Simulation summary

Compound; Space group; Case; Functional; Remark; Result; measured
cubic perovskite lanthanum aluminate; -; under 2 GPa; PBEsol; -; enthalpy relative to the Imma structure 4.650 meV/atom; -
In₃AlGa₂P₆; P31m; -; PBE+D4; -; hole mass (harmonic mean over directions) 0.245 m_e; -
CoPd; Cmmm; uniaxial strain ε = -2% along [001]; PBEsol; -; "longest distance from Co to its first shell of neighbours 2.736 Å; mean transverse strain 0.829 %"; -
Fe₂CoPd; Pmmm; -; RPBE; -; "density of states within about 0.2 eV of the Fermi level 0.977 states/eV per atom; mean Fermi velocity 3.042 10⁵ m/s; spin polarisation near the Fermi level -71.28 %; largest spin moment on one atom 2.802 μB"; -
B₃Al₃N₅P; P3m1; -; PET-MAD-S 1.6 (machine-learned potential); -; lowest optical phonon at the zone centre (negative if imaginary) 52.45 cm⁻¹; -
Hf6VSiC4; P-6m2; on the lattice of Ti6VSiC4; PBEsol; -; magnetic moment 0.06 μB/atom; -
LaAuO₂; R3̄m; under 10 GPa; r²SCAN; -; volume 17.9 Å³/atom; -
Na₄Cr₆TlO₁₂; P1̄; -; PBE+U; -; formation energy -2.13 eV/atom; -
Cd₄SSe₂Te; P3m1; +2% (0001) biaxial strain; PBEsol; -; volume 29.4 Å³/atom; -
elpasolite Cs₂NaBiF₆; Fm3̄m; cell parameters taken from Cs₂NaYF₆; PBE; without LO-TO splitting; highest zone-center phonon 447 cm-1; -
Y₄MgZnSe₈; F4̄3m; under 0.5 GPa; vdW-DF; -; hole mass (harmonic mean over directions) 0.449 m_e; -
Ge₃HfO₈; Immm; -; MACE-MPA-0 (machine-learned potential); -; volume 10.5 Å³/atom; -
Hf₃N₂; R3m; +0.8% (101̄0) biaxial strain; PBE; -; "lattice constant c 24.01 Å; density 13.25 g/cm³; mean distance to the nearest neighbour 2.244 Å; shortest distance from N to its first shell of neighbours 2.228 Å; longest distance from N to its first shell of neighbours 2.328 Å; strain normal to the (10-10) plane -0.606 %"; -
Mg₂YPO₆; Cc; -; r2SCAN+rVV10; -; electron effective mass 0.45 m_e; -
PtCo₂Ge₆; Immm; -; r²SCAN; doubtful: it includes the strain energy of another functional's geometry; formation energy -0.12 eV/atom; -
ScIn₄Al₃N₈; Pm; -; LDA; -; electron effective mass 0.19 m_e; -
VWSb₂; P3̄m1; -; PET-OMat-S (machine-learned potential); -; formation energy 0.37 eV/atom; -
Li₂TaPO₆; R3; -; PW91; -; calculated band gap 3.54 eV; -
Sr₂HfTiO₆; P4/mmm; uniaxial strain ε = -1% along [100]; SevenNet-0 (machine-learned potential); -; volume 13.2 Å³/atom; -
HoLaCo₁₀; Imm2; -; PBE; -; formation energy -0.07 eV/atom; -
TaGeSi; P3212; -; PBEsol; -; density of states within about 0.2 eV of the Fermi level 0.353 states/eV per atom; -
Pb2SeTe; P3m1; -; PET-OMat-S (machine-learned potential); -; volume 40.9 Å³/atom; -
HfTiS₄; Cmmm; (001) biaxial strain, ε∥ = +4.5%, ε⊥ = 0; PBE; -; "energy relative to the unstrained cell 41.01 meV/atom; mean in-plane stress, positive in tension 6.168 GPa"; -
CuAu-ordered Ga₂PAs; -; -1% (100) biaxial strain; LDA; -; volume 20.6 Å³/atom; -
CuAu-type copper indium diselenide; -; under 2 GPa; LDA; -; volume 23.0 Å³/atom; CuInSe2 (I-42d) at ambient pressure: volume = 24.26 Å³/atom (diffraction)
MnSe (manganese selenide); Fm3̄m; -; PBE; -; "density of states within about 0.2 eV of the Fermi level 0.509 states/eV per atom; mean Fermi velocity 5.098 10⁵ m/s; spin polarisation near the Fermi level -4.97 %; largest spin moment on one atom 4.187 μB"; -
PbCaTi₂O₆; I4̄2m; -; PBEsol; doubtful; electron effective mass 0.81 m_e; -
CoNiSn; P3m1; -; vdW-DF; doubtful: it includes the strain energy of another functional's geometry; formation energy 0.22 eV/atom; -
In₄P₃Cl₃; P1̄; +2% (001) biaxial strain; r²SCAN; -; density of states within about 0.2 eV of the Fermi level 0.364 states/eV per atom; -
InSe (indium monoselenide); -; 2D form, +1.6% in-plane uniaxial strain perpendicular to the shortest lattice vector; HSE06@PBE; -; calculated smallest direct gap 1.960 eV; -
CuPt-ordered In₂AsSb; R3m; +1% (101̄0) biaxial strain; PBEsol; -; volume 31.8 Å³/atom; -
In₂NSb; R3m; uniaxial strain ε = -1.5% along [112̄0]; r²SCAN; -; "lattice constant a 3.955 Å; lattice constant c 21.48 Å; density 6.324 g/cm³; mean distance to the nearest neighbour 2.346 Å; shortest distance from Sb to its first shell of neighbours 2.758 Å; longest distance from Sb to its first shell of neighbours 2.929 Å"; -